Mg3Te2Cl2 (I213)
functional: GGA-PBEsol
Hill-averaged Poisson ratio: 0.330
longitudinal wave velocity of the polycrystalline aggregate: 3.706 km s⁻¹
transverse acoustic velocity vT in polycrystalline form: 1.867 km s⁻¹
elastic Debye temperature θD: 214.2 K

Bi₄Sr₃BaCs₄ (I4̄2m, no. 121)
functional: PBE0+SOC
cell volume per atom: 52.0 Å3/atom

Zn₂Mg₂S₃Te (R3m, no. 160), +1.5% biaxial strain in the (0001) plane
functional: BLYP
cell volume per atom: 25.6 Å3/atom

CdI2-type SiS2 (P-3m1), +3% biaxial strain in the (0001) plane, other dimensions held
functional: MACE-MPA-0+D3(BJ) (machine-learned potential)
remark: without LO-TO splitting
top zone-centre optical mode: 463 cm-1
experiment: unstrained SiS2 (bulk chain structure of edge-sharing tetrahedra, Ibam): highest zone-centre phonon = 630 cm⁻¹ (Raman)

Mg3CaO4 (Cmmm)
functional: HSE
computed E_gap: 5.78 eV

TaLaBa₂O₆ (R3̄, no. 148), -1.2% biaxial strain in the (10-10) plane
functional: B1WC
computed E_gap: 4.96 eV

La2ScGa2 (Immm)
functional: r²SCAN
cell volume per atom: 27.2 Å3/atom

SnZrHfSe₆ (P312, no. 149)
functional: optB88-vdW
cell volume per atom: 26.7 Å3/atom

Cu₃Zr (P6₃/mmc, no. 194)
functional: r2SCAN+SOC
computed E_gap: 0.00 eV

Ru₂BaO₆ (P3̄1m, no. 162)
functional: GGA-PBEsol
average DOS within approximately ±0.4 eV of the Fermi level: 0.580 states/eV per atom

Al₂BaSi₂ (P3̄m1, no. 164)
functional: DFT-LDA
ΔHf: -0.30 eV per atom

WNb₂B₆ (R3̄m, no. 166)
functional: AM05
ΔHf: -0.60 eV per atom

Ca₄N₂ClI (R3̄m, no. 166)
functional: GGA-PBEsol
elastic stiffness constant C13: 27.15 GPa
elastic stiffness constant C33: 104.2 GPa
elastic stiffness constant C44: 31.95 GPa
Hill-averaged Poisson ratio: 0.232
longitudinal wave velocity of the polycrystalline aggregate: 5.580 km s⁻¹
transverse acoustic velocity vT in polycrystalline form: 3.296 km s⁻¹

AgNiMg₂ (P4/mmm, no. 123)
functional: GGA-PBEsol
lowest ω_opt(Γ) (< 0 if imaginary): 113.1 cm-1
phonon-induced electrical resistivity parallel to the basal plane at room temperature: 4.769 μΩ cm
phonon resistivity ρph parallel to c at room temperature: 5.057 μΩ cm
λe-ph: 0.196
average distance an electron travels between collisions at room temperature: 19.43 nm

In₅Sb₃Te₃ (Pmm2, no. 25)
functional: r²SCAN
remark: doubtful: the gap is so narrow that the bands may be inverted
electron effective mass: 0.06 m_e

Bi₂S₃ (P2₁/m, no. 11)
functional: HSE
remark: doubtful: it relaxed to a cell whose proportions differ from the given one's by over 8%
lowest ω_opt(Γ) (< 0 if imaginary): 38.69 cm-1